DFT results

With r2SCAN+rVV10, we obtain for Br2 Mg1 Se1 Sn1 in No. 63 a theoretical density of 4.63 g/cm³, an energy above the lowest-energy combination of other phases of 41 meV atom⁻¹ and an atomisation energy per atom of 3.37 eV/atom.
Calculations on Ca2 Cs2 Te7 Zn2 in No. 12 with r2SCAN+rVV10 yield a calculated electronic band gap of 1.1 eV.
With r2SCAN+rVV10, averaged at 300 K, we obtain for As1 I1 Te1 in No. 156 an average hole effective mass of 0.59 m0.
Calculations on Pt5P2 in C2/c with r2SCAN yield a v$_F$ (rms) of 4.24 10⁵ m/s and an ω$_p$,mid/ω$_p$,min of 1.2.
Calculations on SrAgBi in P63/mmc with r2SCAN yield a theoretical density of 7.40 g/cm³, an energy above the lowest-energy combination of other phases of -41 meV atom⁻¹, an atomisation energy per atom of 3.04 eV/atom and a density of states at the Fermi energy of 0.01 per eV per atom.
Calculations on CuAu-type LiBi with r2SCAN yield a second-highest principal plasma energy divided by the highest of 1.
With r2SCAN+rVV10, we obtain for ordered HgTaSe$_{0.5}$S$_{1.5}$ in No. 7 a theoretical density of 8.80 g/cm³, an energy above the lowest-energy combination of other phases of 10 meV atom⁻¹, an atomisation energy per atom of 4.62 eV/atom and a density of states at the Fermi energy of 0.49 per eV per atom.
With r2SCAN+rVV10, we obtain for Br1 Cs2 Ge1 I3 in No. 36 a magnetization M of 0.0 μB per atom.
With r2SCAN+rVV10, we obtain for Cl4 O1 Rb1 Ta1 in No. 75 an atomic volume of 26 Å³ per atom.
With a switching path (energies and Berry phases in r2SCAN+rVV10), we obtain for gallium oxyhydroxide (GaO(OH)) in No. 160 a theoretical polarization switching field of 8.2 MV/cm.
Calculations on beryllium metaphosphate (BeP$_2$O$_6$) in No. 5 with r2SCAN+rVV10 yield an atomic volume of 14 Å³ per atom. Measurements on BeP2O6 (P21/c) find a volume of 11.51 Å³/atom (diffraction).
Calculations on PtSc2N2 in I4/mmm with PBEsol yield a phonon-limited resistivity along the most conductive direction at 300 K of 7.35 μΩ cm, an electrical resistivity anisotropy ratio (max/min) of 4.86, a phonon contribution to the electrical resistivity at 77 K (Ziman formula) of 1.02 μΩ cm, a relative temperature coefficient of the electron-phonon resistivity, d(ln ρ)/dT, at 300 K of 0.45 % per K, a Drude scattering time τ at 300 K of 43.8 fs and a plasma frequency (PBEsol) of 3.34 eV.